## ordered Hg$_{0.25}$Mg$_{0.75}$Se$_{0.75}$Te$_{0.25}$ (space group P3m1, no. 156)
PET-OMat-S (machine-learned potential) results
Voigt–Reuss–Hill shear modulus: 13.53 GPa
Young's modulus (Voigt–Reuss–Hill average): 36.54 GPa
second-order elastic constant C$_{11}$: 61.64 GPa
second-order elastic constant C$_{12}$: 32.86 GPa
second-order elastic constant C$_{13}$: 30.52 GPa
second-order elastic constant C$_{33}$: 55.08 GPa

## InLi$_{2}$RhLa$_{4}$ (space group R$\bar{3}$m, no. 166)
MACE-MPA-0 (machine-learned potential) results
Voigt–Reuss–Hill shear modulus: 6.17 GPa
Young's modulus (Voigt–Reuss–Hill average): 17.44 GPa
second-order elastic constant C$_{11}$: 41.89 GPa
second-order elastic constant C$_{12}$: 39.95 GPa
second-order elastic constant C$_{13}$: 17.96 GPa
second-order elastic constant C$_{33}$: 65.50 GPa

## Al$_{3}$Ga$_{4}$PAs$_{6}$ (space group R3m, no. 160)
SevenNet-0 (machine-learned potential) results
Voigt–Reuss–Hill shear modulus: 30.42 GPa
Young's modulus (Voigt–Reuss–Hill average): 79.05 GPa
second-order elastic constant C$_{11}$: 110.8 GPa
second-order elastic constant C$_{12}$: 45.89 GPa
second-order elastic constant C$_{13}$: 40.93 GPa
second-order elastic constant C$_{33}$: 113.6 GPa

## Al$_{2}$AgS$_{4}$ (space group P$\bar{4}$2m, no. 111)
MACE-MPA-0 (machine-learned potential) results
Voigt–Reuss–Hill shear modulus: 15.07 GPa
Young's modulus (Voigt–Reuss–Hill average): 39.81 GPa
second-order elastic constant C$_{11}$: 48.54 GPa
second-order elastic constant C$_{12}$: 36.62 GPa
second-order elastic constant C$_{13}$: 27.44 GPa
second-order elastic constant C$_{33}$: 53.50 GPa

## Mg5Ag6Pb (space group Immm)
PET-MAD-S 1.6 (machine-learned potential) results
Voigt–Reuss–Hill shear modulus: 20.11 GPa
Young's modulus (Voigt–Reuss–Hill average): 54.76 GPa
polycrystalline Poisson's ratio ν (Hill average): 0.361
polycrystalline longitudinal sound velocity: 3.596 km s⁻¹
transverse elastic wave velocity in the polycrystal: 1.676 km s⁻¹
θ$_{D}$ from elastic constants: 211.1 K

## Ni$_{2}$Pt$_{3}$Fe$_{2}$ (space group R3m, no. 160)
MACE-MPA-0 (machine-learned potential) results
Voigt–Reuss–Hill shear modulus: 75.05 GPa
Young's modulus (Voigt–Reuss–Hill average): 201.3 GPa
second-order elastic constant C$_{11}$: 338.8 GPa
second-order elastic constant C$_{12}$: 164.8 GPa
second-order elastic constant C$_{13}$: 138.3 GPa
second-order elastic constant C$_{33}$: 340.8 GPa

## NaCrHfTe4 (space group Cm)
SevenNet-0 (machine-learned potential) results
Voigt–Reuss–Hill shear modulus: 8.33 GPa
Young's modulus (Voigt–Reuss–Hill average): 21.93 GPa
polycrystalline Poisson's ratio ν (Hill average): 0.316
polycrystalline longitudinal sound velocity: 2.319 km s⁻¹
transverse elastic wave velocity in the polycrystal: 1.203 km s⁻¹
θ$_{D}$ from elastic constants: 127.0 K

## Ga$_{4}$In$_{3}$BP$_{8}$ (space group P3m1, no. 156)
PET-OMAD-S (machine-learned potential) results
Voigt–Reuss–Hill shear modulus: 36.71 GPa
Young's modulus (Voigt–Reuss–Hill average): 94.87 GPa
second-order elastic constant C$_{11}$: 119.5 GPa
second-order elastic constant C$_{12}$: 55.75 GPa
second-order elastic constant C$_{13}$: 41.09 GPa
second-order elastic constant C$_{33}$: 175.0 GPa

## ordered HgSe$_{0.8}$Te$_{0.2}$ (space group P3m1, no. 156)
Stillinger-Weber (force field) results
Voigt–Reuss–Hill shear modulus: 17.09 GPa
Young's modulus (Voigt–Reuss–Hill average): 45.88 GPa
second-order elastic constant C$_{11}$: 71.27 GPa
second-order elastic constant C$_{12}$: 37.98 GPa
second-order elastic constant C$_{13}$: 35.26 GPa
second-order elastic constant C$_{33}$: 78.01 GPa

## AgBaNaGeS$_{4}$ (space group I$\bar{4}$, no. 82)
PET-OMat-S (machine-learned potential) results
Voigt–Reuss–Hill shear modulus: 9.67 GPa
Young's modulus (Voigt–Reuss–Hill average): 26.77 GPa
second-order elastic constant C$_{11}$: 64.06 GPa
second-order elastic constant C$_{12}$: 35.20 GPa
second-order elastic constant C$_{13}$: 27.69 GPa
second-order elastic constant C$_{33}$: 44.68 GPa

## Ca$_{6}$SO$_{2}$F$_{6}$ (space group P$\bar{3}$1m, no. 162)
SevenNet-l3i5+D3(BJ) (machine-learned potential) results
Voigt–Reuss–Hill shear modulus: 41.60 GPa
Young's modulus (Voigt–Reuss–Hill average): 105.1 GPa
second-order elastic constant C$_{11}$: 129.4 GPa
second-order elastic constant C$_{12}$: 54.81 GPa
second-order elastic constant C$_{13}$: 47.01 GPa
second-order elastic constant C$_{33}$: 113.2 GPa

## SrPbGe2O6 (space group Fm-3m)
WC results
Voigt–Reuss–Hill shear modulus: 122.5 GPa
Young's modulus (Voigt–Reuss–Hill average): 301.0 GPa
second-order elastic constant C$_{11}$: 313.2 GPa
second-order elastic constant C$_{12}$: 120.3 GPa
second-order elastic constant C$_{44}$: 143.8 GPa
polycrystalline Poisson's ratio ν (Hill average): 0.228

## TlSrO$_{6}$Cl (space group P312, no. 149)
DFT-HSE06 results
Voigt–Reuss–Hill shear modulus: 36.07 GPa
Young's modulus (Voigt–Reuss–Hill average): 95.70 GPa
second-order elastic constant C$_{11}$: 197.6 GPa
second-order elastic constant C$_{12}$: 124.2 GPa
second-order elastic constant C$_{13}$: 41.76 GPa
second-order elastic constant C$_{33}$: 103.5 GPa

## Ni$_{2}$CoAu$_{5}$ (space group I4/mmm, no. 139)
PET-OMat-S (machine-learned potential) results
Voigt–Reuss–Hill shear modulus: 32.70 GPa
Young's modulus (Voigt–Reuss–Hill average): 91.28 GPa
second-order elastic constant C$_{11}$: 177.9 GPa
second-order elastic constant C$_{12}$: 120.3 GPa
second-order elastic constant C$_{13}$: 137.7 GPa
second-order elastic constant C$_{33}$: 163.2 GPa

## ordered Sr$_{0.5}$Ca$_{0.5}$Sc$_{2}$O$_{4}$ (space group Amm2, no. 38)
SevenNet-l3i5 (machine-learned potential) results
Voigt–Reuss–Hill shear modulus: 73.45 GPa
Young's modulus (Voigt–Reuss–Hill average): 187.3 GPa
polycrystalline Poisson's ratio ν (Hill average): 0.275
polycrystalline longitudinal sound velocity: 7.568 km s⁻¹
transverse elastic wave velocity in the polycrystal: 4.216 km s⁻¹
θ$_{D}$ from elastic constants: 602.2 K

## Ba$_{3}$Ge$_{2}$Si$_{2}$ (space group Immm, no. 71)
PET-OMat-S (machine-learned potential) results
Voigt–Reuss–Hill shear modulus: 15.74 GPa
Young's modulus (Voigt–Reuss–Hill average): 40.60 GPa
polycrystalline Poisson's ratio ν (Hill average): 0.290
polycrystalline longitudinal sound velocity: 3.320 km s⁻¹
transverse elastic wave velocity in the polycrystal: 1.806 km s⁻¹
θ$_{D}$ from elastic constants: 192.7 K

## FeTa$_{6}$Sb$_{2}$ (space group P$\bar{6}$2m, no. 189)
MACE-MPA-0 (machine-learned potential) results
Voigt–Reuss–Hill shear modulus: 68.64 GPa
Young's modulus (Voigt–Reuss–Hill average): 185.8 GPa
second-order elastic constant C$_{11}$: 294.6 GPa
second-order elastic constant C$_{12}$: 184.2 GPa
second-order elastic constant C$_{13}$: 169.2 GPa
second-order elastic constant C$_{33}$: 275.4 GPa

## TiO$_{2}$ (space group Fd$\bar{3}$m, no. 227)
rigid-ion Morse (force field) results
Voigt–Reuss–Hill shear modulus: 25.00 GPa
Young's modulus (Voigt–Reuss–Hill average): 68.77 GPa
polycrystalline Poisson's ratio ν (Hill average): 0.376
polycrystalline longitudinal sound velocity: 8.127 km s⁻¹
transverse elastic wave velocity in the polycrystal: 3.628 km s⁻¹
θ$_{D}$ from elastic constants: 426.8 K
experiment: TiO2 (P42/mnm): Debye temperature 781 K (from elastic constants, from Voigt-Reuss-Hill speeds of measured elastic constants); TiO2 (phase not stated): Poisson's ratio 0.28 (polycrystal, 298 K); TiO2 (rutile, P42/mnm): shear modulus 113.1 GPa, Young's modulus 282 GPa (polycrystal, 298 K), longitudinal speed of sound 9.26 km/s (polycrystal, Hill average from single-crystal data), transverse speed of sound 5.4 km/s (single crystal)

## VTiTa$_{2}$O$_{8}$ (space group Cmmm, no. 65)
PET-OMat-S (machine-learned potential) results
Voigt–Reuss–Hill shear modulus: 87.61 GPa
Young's modulus (Voigt–Reuss–Hill average): 230.3 GPa
polycrystalline Poisson's ratio ν (Hill average): 0.315
polycrystalline longitudinal sound velocity: 6.796 km s⁻¹
transverse elastic wave velocity in the polycrystal: 3.535 km s⁻¹
θ$_{D}$ from elastic constants: 520.0 K

## CdAu$_{2}$GeSe$_{3}$Te (space group Cm, no. 8)
PET-MAD-S 1.6 (machine-learned potential) results
Voigt–Reuss–Hill shear modulus: 12.35 GPa
Young's modulus (Voigt–Reuss–Hill average): 32.79 GPa
polycrystalline Poisson's ratio ν (Hill average): 0.327
polycrystalline longitudinal sound velocity: 2.561 km s⁻¹
transverse elastic wave velocity in the polycrystal: 1.298 km s⁻¹
θ$_{D}$ from elastic constants: 144.9 K

## CaAg$_{2}$Br$_{4}$ (space group C2/m, no. 12)
PET-OMAD-S (machine-learned potential) results
Voigt–Reuss–Hill shear modulus: 6.28 GPa
Young's modulus (Voigt–Reuss–Hill average): 17.17 GPa
polycrystalline Poisson's ratio ν (Hill average): 0.367
polycrystalline longitudinal sound velocity: 2.515 km s⁻¹
transverse elastic wave velocity in the polycrystal: 1.151 km s⁻¹
θ$_{D}$ from elastic constants: 126.0 K

## Ti3Ru2Fe (space group P4/mmm)
MACE-MPA-0 (machine-learned potential) results
Voigt–Reuss–Hill shear modulus: 102.1 GPa
Young's modulus (Voigt–Reuss–Hill average): 261.8 GPa
second-order elastic constant C$_{11}$: 394.8 GPa
second-order elastic constant C$_{12}$: 97.06 GPa
second-order elastic constant C$_{13}$: 109.9 GPa
second-order elastic constant C$_{33}$: 380.5 GPa

## ordered Mg$_{0.25}$Cd$_{0.25}$Hg$_{0.5}$Se (space group Pmm2, no. 25)
DFT-PBEsol results
Voigt–Reuss–Hill shear modulus: 14.52 GPa
Young's modulus (Voigt–Reuss–Hill average): 39.73 GPa
polycrystalline Poisson's ratio ν (Hill average): 0.368
polycrystalline longitudinal sound velocity: 3.322 km s⁻¹
transverse elastic wave velocity in the polycrystal: 1.516 km s⁻¹
θ$_{D}$ from elastic constants: 167.4 K

## Na$_{2}$CsSb (space group Fm$\bar{3}$m, no. 225)
MACE-MPA-0 (machine-learned potential) results
Voigt–Reuss–Hill shear modulus: 5.12 GPa
Young's modulus (Voigt–Reuss–Hill average): 13.90 GPa
second-order elastic constant C$_{11}$: 32.19 GPa
second-order elastic constant C$_{12}$: 8.40 GPa
second-order elastic constant C$_{44}$: 2.67 GPa
polycrystalline Poisson's ratio ν (Hill average): 0.358